{"compound": "WZrPdSe6", "system": "neutral Se vacancy defect (site 2 of 6) in a sheet, cell size N_atoms = 27", "method": "r2SCAN meta-GGA", "DOS near E_F (about ±0.4 eV) [states/eV per atom]": 0.202}
{"compound": "PdCaP", "space_group": "Pmc2_1, no. 26", "method": "vdW-DF2", "atomic volume [Å³/atom]": 21.4}
{"compound": "Al5Pt11", "space_group": "P2/m, no. 10", "system": "neutral Pt vacancy defect (site 1 of 7), cell size N_atoms = 32", "method": "HSE06 hybrid DFT", "DOS near E_F (about ±0.4 eV) [states/eV per atom]": 0.269}
{"compound": "wolframite-type MoNiO4", "system": "Al dopant on a Ni site, on 1 of 4 sublattice sites", "method": "B3LYP", "remark": "not the ground state; doubtful: the cell isn't fully relaxed", "theoretical maximum bandgap in the neighbourhood of the Fermi energy [eV]": 2.084, "theoretical highest occupied to lowest unoccupied eigenvalue gap [eV]": 0.000, "total spin moment m_s of the cell [μ_B]": 5, "largest local spin magnetic moment μ_spin [μ_B]": 1.672, "measured": "undoped MoNiO4 (P2/c): band gap 1.7 eV (polycrystal, 295 K, optical reflectance edge)"}
{"compound": "HgCu2Br3I", "space_group": "P1, no. 1", "system": "neutral Cu vacancy defect (site 1 of 2), supercell size: 35 atoms, reference: pure elements", "method": "HSE06 hybrid DFT", "remark": "doubtful: it includes the strain energy of another functional's geometry", "energy of formation [eV]": 1.20}
{"compound": "Nb4Ti", "space_group": "C2/m, no. 12", "system": "(100) slab, thickness t = 6.7 Å", "method": "DFT-LDA", "remark": "doubtful: it includes the strain energy of another functional's geometry", "surface formation energy [J m-2]": 2.68}
{"compound": "CuAgYLa", "space_group": "P4mm, no. 99", "system": "(110) slab, thickness t = 10.0 Å", "method": "HISS", "remark": "doubtful: it includes the strain energy of another functional's geometry", "surface formation energy [J m-2]": 0.93}
{"compound": "Ni2CoTa", "system": "(100) thin film, roughly 7 angstroms thick", "method": "PBEsol+DMFT", "theoretical VBM–CBM gap [eV]": 0.00}